Simulation summary

Task: estimate the DFT (r2SCAN) result for the (112) facet of lanthanum iron germanide LaFeGe₃ (space group I4mm).
Answer: surface energy γ 1.0 J/m^2

Task: estimate the DFT (r2SCAN) result for the tantalum cobalt silicide Ta₄Co₄Si₇ (space group I4/mmm).
Answer: rigidity modulus 141 GPa and Young modulus 354 GPa

Task: estimate the DFT (r2SCAN) result for the (110) facet of intermetallic Sc₄RhIn₃ (space group P4/mmm).
Answer: workfunction 3.8 eV

Experiment gives CaMn2O4 (Pbcm) a volume of 10.91 Å³/atom (300 K, diffraction).
Task: estimate the DFT (r2SCAN) result for CaMn2O4 (space group Pbcm).
Answer: cell volume per atom 11 A^3/atom

Task: estimate the DFT (r2SCAN) result for intermetallic Dy₂Ir₃Al₉ (space group Cmcm).
Answer: ρ_calc 8.23 g/cm³, E_compound − E_competing phases -150 meV/atom and DOS(EF) 0.31 per eV per atom

Task: estimate the HSE06 with spin-orbit coupling where it matters, over all directions result for alpha-strontium metatantalate.
Answer: average electron effective mass 1.13 m_0

Task: estimate the r2SCAN+rVV10 result for the (010) facet of orthorhombic zinc silicon nitride (space group Pna2₁) (atoms: as cut).
Answer: ionization potential (semilocal DFT) 6.36 eV and EA (semi-local DFT) 2.47 eV

Q: What does DFT (r2SCAN) give for the neutral point defect V_Bi in BaSrCeBiO₆ (space group P1̄)?
A: The vacancy-induced change in total magnetic moment is 1 μ_B.